Calculated properties

rhombohedral ZrNb3O6 (space group R-3), vanadium on the niobium site, 1/12 substitution | HISS | calculated maximum bandgap in the neighbourhood of the Fermi energy: 2.398 eV | calculated E_LUMO − E_HOMO: 2.398 eV
monoclinic Sn2Ge3STe4 (space group Cm), point defect Li_{Ge} (6-fold site), 1/9 substitution | LAK | calculated maximum bandgap in the neighbourhood of the Fermi energy: 0.685 eV | calculated E_LUMO − E_HOMO: 0.000 eV
KH4MnO2Cl3 (space group P-1) | EV93 | calculated maximum bandgap in the neighbourhood of the Fermi energy: 2.673 eV | calculated E_LUMO − E_HOMO: 2.673 eV
orthorhombic MnCd15As32 (space group I222) | HSE06 | calculated maximum bandgap in the neighbourhood of the Fermi energy: 0.936 eV | calculated E_LUMO − E_HOMO: 0.936 eV | maximum local spin moment: 4.611 μ_B
rhombohedral In2Ga4P5As (space group R3), point defect S_{P} (next to 4 Ga), 1/10 substitution | EV93 | calculated maximum bandgap in the neighbourhood of the Fermi energy: 1.006 eV | calculated E_LUMO − E_HOMO: 0.000 eV
tetragonal tungstia (space group P4/ncc), point defect Li_{W}, 1/8 substitution | r²SCAN (remark: doubtful: the moment doesn't fit the electron count, so bands are partly filled on this k-mesh) | calculated maximum bandgap in the neighbourhood of the Fermi energy: 1.422 eV | calculated E_LUMO − E_HOMO: 0.000 eV; vs lab value: undoped WO3 (phase not stated): band gap 2.7 eV (indirect, approximate)
orthorhombic LaYO3 (space group Pnma), H substituting for O (4-fold site), 1 in 24 | DD-RSH-CAM | calculated maximum bandgap in the neighbourhood of the Fermi energy: 4.416 eV | calculated E_LUMO − E_HOMO: 2.130 eV | M_tot per cell: 1 μ_B | maximum local spin moment: 0.075 μ_B
hexagonal Fr3TeSe (space group P-6) | DD-r2SCANH | calculated maximum bandgap in the neighbourhood of the Fermi energy: 2.797 eV | calculated E_LUMO − E_HOMO: 2.797 eV
orthorhombic GeGa2O4 (space group Ama2), point defect F_{O} (site 1 of 3), 1/24 substitution | GGA-PBEsol | calculated maximum bandgap in the neighbourhood of the Fermi energy: 3.008 eV | calculated E_LUMO − E_HOMO: 0.000 eV
Cd2ZnS2Se (space group P3m1), neutral F interstitial, 24-atom cell | WC | calculated maximum bandgap in the neighbourhood of the Fermi energy: 0.885 eV | calculated E_LUMO − E_HOMO: 0.000 eV
Ga2O3 (space group P63/mmc) | DD-PBE0 | calculated maximum bandgap in the neighbourhood of the Fermi energy: 4.401 eV | calculated E_LUMO − E_HOMO: 4.401 eV; vs lab value: Ga2O3 (β, C2/m): band gap 4.8 eV (298 K)
Cd3ZnS2Se2 (space group Amm2), neutral S vacancy (4-fold site), 32-atom cell | sX-LDA | calculated maximum bandgap in the neighbourhood of the Fermi energy: 1.065 eV | calculated E_LUMO − E_HOMO: 1.065 eV
rhombohedral Cs2Cu3SnF12 (space group R-3m) | rMS-RPBEl (remark: not the ground state) | calculated maximum bandgap in the neighbourhood of the Fermi energy: 0.972 eV | calculated E_LUMO − E_HOMO: 0.972 eV
rhombohedral In3GaSe4 (space group R3m), point defect Sn_{In} (site 2 of 3), 1/12 substitution | HSE06+D3(BJ) (remark: doubtful) | calculated maximum bandgap in the neighbourhood of the Fermi energy: 0.495 eV | M_tot per cell: 0.250 μ_B | maximum local spin moment: 0.041 μ_B
chalcopyrite silver gallium disulfide (space group I-42d), point defect Lu_{Ag}, 1/10 substitution | HSE06 | calculated maximum bandgap in the neighbourhood of the Fermi energy: 1.993 eV; vs lab value: undoped AgGaS2 (chalcopyrite, I-42d): band gap 2.7 eV (298 K)
MgCd3SeTe3 (space group R3m), neutral Se vacancy, 32-atom cell | DD-r2SCANH | calculated maximum bandgap in the neighbourhood of the Fermi energy: 2.008 eV | calculated E_LUMO − E_HOMO: 2.008 eV
tetragonal CsMg2Zn2As3 (space group P-4m2), point defect Sr_{Cs}, 1/4 substitution | PBEsol+D3(BJ) | calculated maximum bandgap in the neighbourhood of the Fermi energy: 0.794 eV | calculated E_LUMO − E_HOMO: 0.000 eV
orthorhombic barium copper tin selenide (space group Ama2), point defect Pb_{Sn}, 1/4 substitution | HSE12s (remark: doubtful) | calculated maximum bandgap in the neighbourhood of the Fermi energy: 1.398 eV; vs lab value: undoped BaCu2SnSe4 (Ama2): band gap 1.72 eV (powder)
cotunnite HfO2 (space group Pnma), Pb substituting for Hf, 1 in 8 | DD-PBE0 | calculated maximum bandgap in the neighbourhood of the Fermi energy: 3.141 eV | calculated E_LUMO − E_HOMO: 3.141 eV; vs lab value: undoped HfO2 (phase not stated): band gap 5.68 eV (approximate value)
trigonal Mg3Zn5S5Te3 (space group P3m1) | r²SCAN | calculated maximum bandgap in the neighbourhood of the Fermi energy: 0.881 eV | calculated E_LUMO − E_HOMO: 0.881 eV
Ruddlesden-Popper Ba2ZrO4 (space group I4/mmm), Sr substituting for Ba, 1 in 10 | GW (G0W0@r2SCAN) | calculated maximum bandgap in the neighbourhood of the Fermi energy: 4.744 eV | calculated E_LUMO − E_HOMO: 4.744 eV
CuAlTe2 (space group I-42d), Re substituting for Al, 1 in 8 | BLYP | calculated maximum bandgap in the neighbourhood of the Fermi energy: 0.266 eV | calculated E_LUMO − E_HOMO: 0.266 eV; vs lab value: undoped CuAlTe2 (I-42d): band gap 2.06 eV
post-perovskite magnesium metagermanate (space group Cmcm), point defect Nb_{Ge}, 1/6 substitution | r2SCAN+rVV10 | calculated maximum bandgap in the neighbourhood of the Fermi energy: 2.365 eV | calculated E_LUMO − E_HOMO: 0.714 eV; vs lab value: undoped MgGeO3 (Pbca): optical gap 5.68 eV (polycrystal, 295 K, diffuse reflectance)
NaGaBr4 (space group Pnma) | HSE06 | calculated maximum bandgap in the neighbourhood of the Fermi energy: 4.903 eV | calculated E_LUMO − E_HOMO: 4.903 eV